First-principles data

Calculations on monoclinic Nb3CN2 (P2_1) with vdW-DF-cx yield a N(E) within ~0.4 eV of EF of 0.352 states/eV per atom. With DFT (PBEsol), we obtain for a hafnium-on-yttrium substitution in monoclinic YLa2Mg5 (C2/m) (substituted fraction x = 1/4) a substitution energy of 1.07 eV. Calculations on a nickel-on-iron substitution in hexagonal CoFeAs (P-62m) (substituted fraction x = 1/9) with DFT (PBEsol) yield a lattice parameter a of 5.914 Å, a c-axis length of 3.520 Å, an average distance from the dopant site to its 11 nearest neighbors of 2.604 Å and a relative change in mean atomic volume of 0.070 %. Calculations on tetragonal AgKC2(110) (P4/mmm) (slab thickness = 12.0 Å) with hybrid DFT (HSE06) yield a calculated band gap of 3.52 eV. Calculations on a silicon-on-selenium substitution in cinnabar-type mercury(II) selenide (x_Si = 3.7%) with r²SCAN+D3(BJ)-ATM yield a calculated widest gap in the density of states around EF of 0.424 eV and a calculated electronic gap between occupied and empty levels of 0.229 eV. In the lab, undoped HgSe (F-43m) shows a band gap of 0.0 eV (zero-gap material). Calculations on a bromine-on-oxygen substitution (site 4 of 5) in orthorhombic Sr2Ta2O7 (strontium pyrotantalate) (Cmcm) (substituted fraction x = 1/28) with DFT (r2SCAN) yield a calculated widest gap in the density of states around EF of 3.517 eV and a calculated electronic gap between occupied and empty levels of 0.000 eV. In experiments on undoped Sr2Ta2O7 (Cmcm), the band gap is 4.55 eV (powder). Calculations on a selenium-on-sulfur substitution (site 1 of 3) in triclinic In2S3 (diindium trisulfide) (P-1) (substituted fraction x = 1/18) with GW (G0W0 from PBEsol) yield a calculated widest gap in the density of states around EF of 1.890 eV and a calculated electronic gap between occupied and empty levels of 1.890 eV. In experiments on undoped In2S3 (beta, tetragonal, I41/amd), the band gap is 2.0 eV (single crystal, optical absorption). Calculations on orthorhombic ordered Ta0.75Nb0.25S2 (Immm) with DFT-LDA (remark: doubtful: it includes the strain energy of another functional's geometry) yield a NbS2–TaS2 mixing energy (P42/mnm endmembers as reference) of -2.394 meV atom⁻¹. Calculations on the (100) surface of Fe2TlS2 (I4/mmm) (7.3 Å film) with BEEF-vdW yield a N(E) within ~0.2 eV of EF of 0.633 states/eV per atom. With r²SCAN+SOC, we obtain for a cadmium-on-indium substitution (site 1 of 2) in trigonal In3Y9O2 (P-3m1) (substituted fraction x = 1/6) a N(E) within ~0.4 eV of EF of 0.772 states/eV per atom. With TASK, we obtain for the (100) surface of Rb2PdSe2 (Immm) (3.8 Å film) a calculated band gap of 0.00 eV. With MGGAC, we obtain for C substituting for N (site 2 of 4) in ScGa3Al2N6 (R3) (1 in 24) a total spin moment per cell of 0.998 μB and a largest local spin magnetic moment μ_spin of 0.290 μB.